TaYLa2O5Se2 [Cmcm] by r²SCAN -> K0 106 GPa
half-Heusler SnPtTi by r²SCAN+rVV10 -> cell volume per atom 19.6 Å³/atom [expt.: volume 19.48 Å³/atom (diffraction)]
MnFeSnSb2P6O24 [R3] by r²SCAN+U -> K0 67 GPa
neodymium osmium silicide (NdOsSi3) [I4mm] by r²SCAN -> cell volume per atom 17.9 Å³/atom